DFT (PBE) gives Al3CuTi (P3m1) (remark: doubtful: it includes the strain energy of another functional's geometry) an enthalpy of formation of -0.13 eV/atom.
DFT (PBEsol) predicts that the (110) surface of NbNi2In (P4/mmm) (4.4 Å film) (remark: doubtful) has a DOS within ~0.2 eV of E_F of 0.443 states/eV per atom.
r2SCAN0 predicts that a neutral Cd vacancy in wurtzite CdS (P63mc) (36-atom cell) has a calculated width of the largest electronic gap close to E_F of 1.917 eV, a calculated HOMO-LUMO gap of 1.020 eV, a total spin moment per cell of 2 μB and a maximum site-projected spin moment of 0.309 μB. Measurements on undoped CdS (P63mc) find a band gap of 2.58 eV (at 1.3 K).
DFT (PBE) gives Cs2H4LiNaO4 (Cm) a V/N of 17.6 Å^3/atom.
DFT (PBEsol) predicts that neutral antisite Ge on the Sn sublattice (next to 4 Ge) in ordered Sn0.25Ge0.625Si0.125 (R3m) (vs. pure elements, 32 atoms/cell) has an E_f of -0.10 eV.
SCAN predicts that the ordered Hf0.5Zr0.5O2(010) surface (Pc) (10.1 Å thick film) has a VBM depth below vacuum of 7.41 eV.
RPBE gives the AgAlCo(100) surface (I4mm) (4.3 Å thick film) a work function Φ of 3.88 eV.
mBJ gives As substituting for Se in cubic Na3SbSe4 (I-43m) (1 in 16) a total spin moment per cell of 1 μB and a maximum site-projected spin moment of 0.436 μB.
DFT (PBE) gives the monoclinic HfO2(010) surface (P2_1/c) (5.2 Å thick film) (remark: doubtful: it includes the strain energy of another functional's geometry) a surface energy per unit area of 2.47 J/m².
DFT (PBEsol) gives the (11-20) surface of AlTaCSi (R3m) (6.1 Å film) a DOS within ~0.2 eV of E_F of 0.422 states/eV per atom.
PBEsol0 predicts that the In2N5Sc2Y(010) surface (Imm2) (6.9 Å thick film) has an electron affinity χ of 2.33 eV.
DFT (PBEsol) gives Hf-site Fe in BaHfO2S (P4mm) (1 in every 8 substituted) (remark: doubtful) a ΔE_sub of 7.39 eV.
PET-OMat-S (machine-learned potential) gives zincblende AsGa a polycrystalline longitudinal elastic wave velocity v_l of 4.671 km/s, a transverse sound velocity v_t of the polycrystalline aggregate of 2.753 km/s and a Debye temperature derived from elastic moduli of 315.6 K. Experimentally, it has a longitudinal speed of sound of 5.09 km/s (298 K), a transverse speed of sound of 3.35 km/s (300 K) and a Debye temperature of 360 K (zinc blende, calorimetric).
MACE-MPA-0+D3(BJ) (machine-learned potential) gives a neutral Ga-on-P antisite (site 2 of 5) in Ga4Al2P5As (Pmm2) (48-atom cell, from the pure elements) an E_f of 1.57 eV.
revPBE+D3(BJ) predicts that S-site Bi (3-fold site) in S3Sb2 (C2/m) (1 in every 18 substituted) has a calculated width of the largest electronic gap close to E_F of 0.651 eV and a calculated HOMO-LUMO gap of 0.000 eV. Experiment gives undoped S3Sb2 (Pnma) a band gap of 1.78 eV (direct).
DFT (PBE) predicts that the BLiO2(110) surface (I-42d) (6.0 Å thick film) has a VBM depth below vacuum of 6.43 eV.